DFT results

Calculations on a (001)-oriented surface of scheelite zirconium germanate (film 7.9 angstroms in thickness) with DFT (PBEsol) yield an electron affinity χ of 3.73 eV. With PW91, we obtain for a (111)-oriented surface of cubic CuCo3 [Pm-3m] (film 6.1 angstroms in thickness) a DOS within ~0.2 eV of EF of 0.923 states/eV per atom and a largest atomic spin magnetic moment of 1.818 μB. Calculations on a (11-20)-oriented surface of rhombohedral AgLaO2 [R-3m] (film 3.8 angstroms in thickness) with SevenNet-l3i5 (machine-learned potential) yield a surface energy γ of 0.52 J/m2. Calculations on triclinic Te4S5 [P1] with DFT-LDA yield a theoretical width of the largest electronic gap close to EF of 0.672 eV and a theoretical E_LUMO − E_HOMO of 0.672 eV. Calculations on a nanosheet of SnGe3S4Se4 with HSE06@PBE (remark: doubtful) yield a VBM depth below vacuum of 6.18 eV. With PET-OMat-S (machine-learned potential), we obtain for the (010) surface of NiFe [Cmmm] (10.8 Å film) a surface energy γ of 2.37 J/m2. With r²SCAN+rVV10, we obtain for Cl_Se in trigonal ZrHfS2Se2 [P-3m1] (1 out of 8) a theoretical width of the largest electronic gap close to EF of 0.857 eV and a theoretical E_LUMO − E_HOMO of 0.000 eV. Calculations on Fe_Ni in orthorhombic NiPtSi2 [Pmn21] (with 25% iron) with DFT (PBE) yield a DOS within ~0.4 eV of EF of 0.306 states/eV per atom. With DFT (PBEsol), we obtain for the (010) surface of Bi2Sb2SeTe5 [Cm] (4.3 Å film) a surface energy γ of 0.29 J/m2. Calculations on monoclinic VMo2WS3O5 [Cm] with r2SCAN meta-GGA (remark: doubtful: it includes the strain energy of another functional's geometry) yield an energy relative to the composition-weighted average of WMo2VS8 and WMo2VO8 in their Cm forms of 47.51 meV per atom. Calculations on Hf_Ti in HfGa2-type Al2Ti (1 out of 8) with TPSS (remark: doubtful: it includes the strain energy of another functional's geometry) yield a ΔE_sub of 0.13 eV. Calculations on I_Te (site 2 of 4) in monoclinic W3NbSe2S2Te4 [Pm] (with 25% iodine) with SCAN (remark: doubtful: the average over energy may be far from the value at the Fermi level itself, and can even change the other way) yield a DOS within ~0.4 eV of EF of 0.407 states/eV per atom. Calculations on Ga_Zn in tetragonal zinc aluminate (ZnAl2O4) [I41/amd] (1 out of 4) with MACE-MPA-0 (machine-learned potential) yield a ΔE_sub of 0.25 eV. Calculations on orthorhombic BiLiCl2Br2 [Cmmm] with PBE+D3(BJ) yield a static k value of 19.4. With revPBE, we obtain for Cu_Ni in tetragonal NiIrAs [P4/nmm] (with 25% copper) (remark: doubtful: the average over energy may be far from the value at the Fermi level itself, and can even change the other way) a DOS within ~0.4 eV of EF of 0.351 states/eV per atom. Calculations on a (001)-oriented surface of trirutile magnesium tantalate (film 18.4 angstroms in thickness) with DFT (PBEsol) yield a VBM depth below vacuum of 7.45 eV. With DFT (PBE), we obtain for a (0001)-oriented surface of hexagonal GaSr3N3 [P63/m] (film 5.4 angstroms in thickness) (remark: doubtful: it includes the strain energy of another functional's geometry) a surface energy γ of 0.46 J/m2. Calculations on rhombohedral WTa2N3 [R32] with r2SCAN meta-GGA (remark: doubtful: it includes the strain energy of another functional's geometry) yield an energy relative to the composition-weighted average of WN and TaN in their P-6m2 forms of -11.84 meV per atom. Calculations on rhombohedral Bi2Te2Se [R-3m] with PBE+D4 yield a V/N of 31.7 Å3/atom. With DFT (PBE), we obtain for a nanosheet of orthorhombic tungsten difluoride dioxide (WO2F2) [Pmc21] (number of layers: 2) a VBM depth below vacuum of 8.83 eV. With DFT (PBEsol), we obtain for Ru substituting for Ir (next to 2 Ir, 2 Ni and 6 Si) in Ir2PtNiSi4 [Pm] (1 in 8) a DOS within ~0.4 eV of EF of 0.251 states/eV per atom. Calculations on Ga_Ge (next to 1 Ge and 3 Sn) in trigonal Ge3Sn [P3m1] (1 out of 27) with DFT (PBE) yield a ΔE_sub of 0.06 eV. Calculations on GeSi2N4 [Pm] with DFT (PBEsol) yield a lattice constant a of 7.736 Å, a unit-cell parameter b of 2.965 Å and a lattice constant c of 7.766 Å. Calculations on neutral H_i in 4H-germanium (72-atom simulation cell, with respect to the elemental phases) with r²SCAN+rVV10 (remark: doubtful: it includes the strain energy of another functional's geometry) yield a formation energy of 1.46 eV. With PET-OMAD-S+D3(BJ) (machine-learned potential), we obtain for rhombohedral In2TeSe [R3m] (remark: without LO-TO splitting) a highest Γ-point phonon frequency of 214 cm⁻¹. With RPBE, we obtain for neutral V_Si in sinoite (disilicon dinitride oxide) (30-atom simulation cell) a total spin magnetic moment of the cell of 4 μB and a largest atomic spin magnetic moment of 0.577 μB. With PET-OMat-S (machine-learned potential), we obtain for monoclinic Co2SbAsS2 [P21] a V/N of 15.6 Å3/atom. Calculations on neutral V_Te (site 2 of 2) in trigonal Zn2SeTe [P3m1] (32-atom simulation cell, with respect to the elemental phases) with r2SCAN meta-GGA (remark: doubtful: it includes the strain energy of another functional's geometry) yield a formation energy of 3.34 eV. With SevenNet-l3i5 (machine-learned potential), we obtain for cubic CdZnLi4Cl8 [F-43m] a bulk modulus of 29 GPa. With DFT (PBE), we obtain for a (110)-oriented surface of full-Heusler AlMn2V (film 6.1 angstroms in thickness) (remark: doubtful) a vacuum work function of 4.85 eV. Calculations on a nanosheet of monoclinic BiSbS3 [C2/m] (number of layers: 2) with HSEsol yield a VBM depth below vacuum of 6.23 eV. Measurements on SnSe (orthorhombic (GeS-type, Pnma)) find an electron affinity of 4.03 eV ((100) face, photoemission plus optical absorption). Calculations on a nanosheet of alpha-tin monoselenide [Pnma] (number of layers: 3) with DFT-LDA yield an electron affinity χ of 3.97 eV.